Computed values

* ZnHgTe2 (P-4m2), +0.5% biaxial strain in the (001) plane: WC cell volume per atom 31.1 Å3/atom
* ZrW2N3 (P-3m1): PET-OMAD-S (machine-learned potential) ΔE_f -0.62 eV atom⁻¹
* tantalum pentafluoride (I4/m): DFT (LDA) elastic stiffness constant C33 353.4 GPa, elastic stiffness constant C44 21.99 GPa, Hill-averaged Poisson ratio 0.226
* HfZr2GeO8 (Amm2): SevenNet-0 (machine-learned potential) ΔE_f -2.86 eV atom⁻¹
* SnSiC2 (P63mc), -0.8% (0001) biaxial strain: HSE06@PBE computed direct band gap 3.053 eV
* Si4GeSn3 (P2), -2% (001) biaxial strain: DFT-r2SCAN cell volume per atom 24.9 Å3/atom
* rock-salt lithium chloride: DFT-r2SCAN cell volume per atom 16.5 Å3/atom [lab value: volume = 17.00 Å³/atom (diffraction)]
* Sr2ZrPbO6 (P4mm): r²SCAN+rVV10 ΔE_f -2.75 eV atom⁻¹
* trigonal Se (P3221), at 3 GPa: PBE+D3(BJ) change in cell volume -8.641 %
* BiSb3S2Te4 (Cm), -0.8% uniaxial strain along [100]: PBE+D3(BJ) distance from Bi to its farthest first-shell neighbor 3.212 Å, avg. transverse strain ε_T 0.230 %
* MnFe2CoPt8 (Pmm2): MACE-MPA-0 (machine-learned potential) lowest ω_opt(Γ) (< 0 if imaginary) 64.56 cm-1
* B2 TiCu (Pm-3m), on the lattice of TiRu: DFT-PBEsol N(E) within ~0.2 eV of E_F 0.870 states/eV per atom, avg. Fermi velocity v_F 2.827 10⁵ m/s, spin polarisation of the electronic states near the Fermi level -2.55 %, largest on-site spin moment 0.573 μ_B